Computed values

When YAlN2 (R-3m) is calculated with PBEsol, the softest optical mode frequency at q = 0 (negative if unstable) is 167.3 1/cm.

When galena (PbS) (Fm-3m) (started as rocksalt) is calculated with LDA, the cell volume per atom is 25.0 Å^3/atom. When it is measured, the volume is 26.06 Å³/atom (250 K, diffraction).

We ran PW91 on SnGeO4 (Cmmm) and found that its calculated minimum direct band gap is 0.995 eV.

We ran rev-vdW-DF2 on orthorhombic TiTaSiGe (Pmmm, #47) (remark: doubtful: it includes the strain energy of another functional's geometry) and found that its E_form is -0.32 eV per atom.

We ran PBE on triclinic aluminum tin oxide (Al₂SnO₅) (P1̄, #2) ((001) in-plane biaxial strain of -1.6%) and found that its energy relative to the unstrained structure is 4.106 meV/atom and its mean in-plane stress σ∥ (positive = tensile) is -3.608 GPa.

When rhombohedral scandium indium oxide (ScInO₃) (R3̄, #148) is calculated with PBEsol, the cell volume per atom is 12.2 Å^3/atom.

When a freestanding sheet of zinc aluminum selenide (ZnAl₂Se₄) is calculated with PBEsol, the VBM depth below vacuum is 4.69 eV.

When rhombohedral titanium aluminum oxide (Ti₃AlO₆) (R3, #146) (with the lattice vectors of Ti₃GaO₆) is calculated with PBE, the calculated electronic band gap is 0.00 eV.